Rb3TaO8 (I-42m): theory against experiment

### Lattice constant a
| source | value | notes |
|---|---|---|
| measured | 7.05 Å | powder, X-ray diffraction |
| measured | 7.06 Å | K3CrO8 type |
| LDA | 6.927 Å | calculated |
| PBEsol | 7.063 Å | calculated |
| r²SCAN | 7.102 Å | calculated |

### Lattice constant c
| source | value | notes |
|---|---|---|
| measured | 8.07 Å | K3CrO8 type |
| PBEsol | 7.962 Å | calculated |
| r²SCAN | 7.969 Å | calculated |
| LDA | 7.654 Å | calculated |

### Volume
| source | value | notes |
|---|---|---|
| measured | 16.76 Å³/atom | diffraction |
| PET-OMAD-S (machine-learned potential) | 16.52 Å³/atom | calculated |
| SevenNet-l3i5+D3(BJ) (machine-learned potential) | 16.98 Å³/atom | calculated |
| HSE06 | 17.33 Å³/atom | calculated |
| MACE-MPA-0 (machine-learned potential) | 17.84 Å³/atom | calculated |
| PBEsol+U | 16.43 Å³/atom | calculated |
| vdW-DF-cx | 16.8 Å³/atom | calculated |
| PBEsol | 16.55 Å³/atom | calculated |
| PET-MAD-S 1.6 (machine-learned potential) | 16.73 Å³/atom | calculated |
| PET-OMat-S (machine-learned potential) | 17.65 Å³/atom | calculated |
| r2SCAN+rVV10 | 16.22 Å³/atom | calculated |
| WC | 16.27 Å³/atom | calculated |
| LDA | 15.27 Å³/atom | calculated |
| optB86b-vdW | 16.59 Å³/atom | calculated |
| r²SCAN | 16.74 Å³/atom | calculated |

### Highest zone-center phonon (calculated without LO-TO splitting)
| source | value | notes |
|---|---|---|
| measured | 831 cm⁻¹ | powder, room-temperature Raman |
| PBEsol | 903.4 cm⁻¹ | calculated |
| PET-OMAD-S (machine-learned potential) | 884.6 cm⁻¹ | calculated |
| r²SCAN | 901 cm⁻¹ | calculated |